Pd substituting for Hf in HfS3 (P21/m) (1 in 8) was studied in r2SCAN+D3(BJ), where its cell parameter a equals 5.071 Å, its length of lattice vector b equals 3.612 Å, its cell parameter along the c axis equals 9.027 Å, its average nearest-neighbor distance at the 8-coordinate dopant site equals 2.693 Å and its relative change in volume per atom equals 0.677 %. MoOI₃Cl (Cm) was studied in vdW-DF3-opt2, where its density of states N(E) averaged over approximately EF ± 0.4 eV equals 0.532 states/eV per atom. m-NbLaO₄ was studied in r2SCAN meta-GGA, where its cell parameter a equals 7.400 Å, its length of lattice vector b equals 11.56 Å, its cell parameter along the c axis equals 5.240 Å and its ∠(a, c) of the conventional cell equals 131.5 degrees. Experimentally, it has a = 5.558, b = 11.529, c = 5.201 Å (monoclinic fergusonite, 300 K, I2/a setting, powder XRD, on the paper's own axes). Within DFT-LDA, a film with its surfaces parallel to the (001) planes of ZrTl₂Br₆ (slab thickness of about 12 Å, indexed in the ordered cell, Br atoms nearest the surface replaced with I) is found to have an ionization potential of 6.27 eV. A neutral vacant Ti site (11-fold site) in Ti₅Ge₃ (Fmmm) (supercell size: 32 atoms) was studied in HSE03, where its density of states N(E) averaged over approximately EF ± 0.4 eV equals 0.809 states/eV per atom. A (100)-oriented surface of Pd₃Ir (I4/mmm) (7.8 Å slab) was studied in HSE06 hybrid DFT, where its calculated bandgap energy equals 0.00 eV. Within PET-OMAD-S (machine-learned potential), Cu₄YAs₂ (P4₂/mnm) is found to have an E_f of -0.46 eV/atom. Within DFT (PBEsol), a Na atom occupying a Pb lattice site in beta-PbO (1 out of 16) (remark: doubtful: the moment doesn't fit the electron count, so bands are partly filled on this k-mesh) is found to have a total spin magnetic moment of the cell of 0.620 μB and a largest on-site spin moment of 0.073 μB.